Computed values

Compound, Space group, System, lab value, Method, Remark, Result
PbMg(BO3)2, R-3, -, -, HSE06+D3, -, total magnetic moment per atom 0.00 Bohr magnetons per atom
(010)-oriented BC₂N surface, No. 38, -, -, r²SCAN+rVV10, -, IP 4.62 eV
Br/CN/OH-terminated Si(111) (1:1:1), -, -, -, DFT (PBEsol), -, grafting energy -0.438 eV per site
ZrTa₂B₆, No. 191, H in an interstitial position (Hᵢ), -, r2SCAN meta-GGA, -, binding energy of an extra hydrogen atom to the host lattice -2.32 eV; change in cell volume induced by one extra hydrogen atom 2.9 Å³; change in total cell magnetisation on addition of one hydrogen atom 0.00 μ_B
boron-doped diamond (C) with [B] = 10^19.3 cm⁻³ grown at 1700 °C, -, -, -, "HSE (25% exact exchange, 33% in cubic BN) defect energies in mass action", "in holes, at the solubility limit", log10 of the doping limit in cm⁻³ 18.43
"SiC (polytype 4H, dopant Al, dopant concentration 10^20.1/cm³, growth temp. 1400 °C, anion share 1)", -, -, -, VASP (PBEsol), "in holes, at the solubility limit", log10 of the doping limit in cm⁻³ 19.18
Hf2In2N, P-3m1, -, -, r2SCAN meta-GGA, -, theoretical density 10.97 g cm⁻³; energy above the lowest-energy combination of other phases 130 meV per atom; atomization energy per atom 5.26 eV/atom; electronic density of states at the Fermi level N(EF) 0.50 per eV per atom
ScCu4Al6Si2H, Imm2, -, -, r2SCAN meta-GGA, -, theoretical density 4.52 g cm⁻³; atomization energy per atom 3.88 eV/atom; electronic density of states at the Fermi level N(EF) 0.349 per eV per atom
(001)-oriented Ca₃Si₄ surface, No. 115, -, -, r2SCAN meta-GGA, -, work function 1.88 eV
Mg₂PtF₂, No. 164, -, -, r2SCAN meta-GGA, -, K0 49 GPa
cadmium-doped GaSe (10^18.05 cm⁻³) codoped with tellurium (10^20.7 cm⁻³) and grown at T = 900 °C with anion share 1, -, -, -, HSE06 defect and phase energies in mass-action equilibrium, -, solute supersaturation Δμ 0.260 eV
pure-silica chabazite (silicon dioxide), No. 166, -, SiO2 (hexagonal): density 2650 kg/m³ (298 K); SiO2 (phase not stated): cohesive energy 445.8 kcal/mol (atomization energy per formula unit), r2SCAN meta-GGA, -, theoretical density 1.51 g cm⁻³; energy above the lowest-energy combination of other phases 21 meV per atom; atomization energy per atom 6.45 eV/atom
pyrochlore yttrium dititanate, -, -, -, "r²SCAN+U, scaled to measurement", -, r2SCAN+U photon energy of the ²E_g → ⁴A_2g line of tetravalent manganese 1.86 eV
LaSnI, I4/mmm, -, -, r²SCAN+rVV10, -, formation energy -1.30 eV/atom
(331)-oriented Ba₂Ir surface, No. 225, -, -, DFT (PBE), -, γ_surf 0.39 J/m^2
Rb2YbI2Cl2, I4/mmm, -, -, r²SCAN+rVV10, -, calculated direct band gap 1.03 eV
BaSiN₂, No. 64, -, "optical gap 4.1 eV (roughly, at an unstated temperature)", HSE06 hybrid DFT, -, calculated band gap Eg 4.14 eV
Li2MgIr, F-43m, -, -, r2SCAN meta-GGA, -, volume 14.6 A^3/atom
CsLiCl2, P4/nmm, -, -, r2SCAN meta-GGA, -, total magnetic moment per atom 0.00 Bohr magnetons per atom
Tl2Mg2Te3, R-3m, -, -, r²SCAN+rVV10, -, total magnetic moment per atom 0.00 Bohr magnetons per atom
Al₃BC₃, No. 194, -, -, "r²SCAN, with faces that a learned potential relaxed and DFT didn't", -, "E_f (5 nm NP, from slabs relaxed by MLIP, not DFT) -0.013 eV/atom"
(001)-oriented MgMoO₃ surface, No. 12, -, -, r2SCAN meta-GGA, -, γ_surf 0.94 J/m^2
La₃Mg, No. 221, -, -, DFT (PBE), -, total magnetic moment per atom 0.00 Bohr magnetons per atom
Pd₂CdPb, No. 225, -, -, r2SCAN meta-GGA, -, volume 18.5 A^3/atom